At the GGA-PBEsol level, PbBF5 (Pmn21) shows a hole mass (harmonic mean over directions) of 2.477 m_e and a median energy of the optical transitions of 8.885 eV.
According to r²SCAN, CdPb5S2Se4 (P1) (remark: doubtful) has a hole mass (harmonic mean over directions) of 0.190 m_e.
According to GGA-PBEsol, La4 O12 Ti3 (R-3, #148) ((11-20) plane strained biaxially by -3%, remaining dimensions unchanged) has a hole mass (harmonic mean over directions) of 1.095 m_e and a mean in-plane stress, positive in tension of -13.30 GPa.
According to HISS, C4H10N2O4 (Pccn, #56) (remark: doubtful) has a hole mass (harmonic mean over directions) of 2.890 m_e.
According to r²SCAN, ordered Mg0.25Zn0.75Se0.75Te0.25 (R3m, #160) has a hole mass (harmonic mean over directions) of 0.312 m_e.
At the r²SCAN+D3(BJ)-ATM level, monoclinic Cu2SiS3 (Cc) (+3.6% shear strain between [100] and [010]) shows a hole mass (harmonic mean over directions) of 0.721 m_e, an energy relative to the unstrained cell of 3.005 meV/atom and a shear stress of 1.551 GPa.
According to GAM, GeClBr (C2/m) (at 6 GPa) has a hole mass (harmonic mean over directions) of 0.808 m_e.
At the GGA-PBEsol level, Ni2SiO4 (Fd-3m) (at 20 GPa) shows a hole mass (harmonic mean over directions) of 1.436 m_e and a largest spin moment on one atom of 1.539 μB. Experiment gives Ni2SiO4 (Pnma) at ambient pressure an ordered moment of 2.03 μB (for Ni, 2 K, neutron powder diffraction).
According to r²SCAN, BeCu2SiS4 (Ama2) has a hole mass (harmonic mean over directions) of 0.879 m_e and an energy relative to the I-42m order of -1.492 meV/atom.
According to r²SCAN+D3(BJ), C6I6 (P21/c) (-0.75% biaxial strain in the (001) plane) has a hole mass (harmonic mean over directions) of 1.386 m_e, an energy relative to the unstrained cell of 0.236 meV/atom and a mean in-plane stress, positive in tension of -0.211 GPa.
According to HSE, Ba1 Ca1 Mn1 O4 (I4mm, #107) (remark: doubtful) has a hole mass (harmonic mean over directions) of 1.097 m_e.
At the r²SCAN+D3(BJ) level, C2H6Zn (P2_1/c, #14) shows a hole mass (harmonic mean over directions) of 1.769 m_e.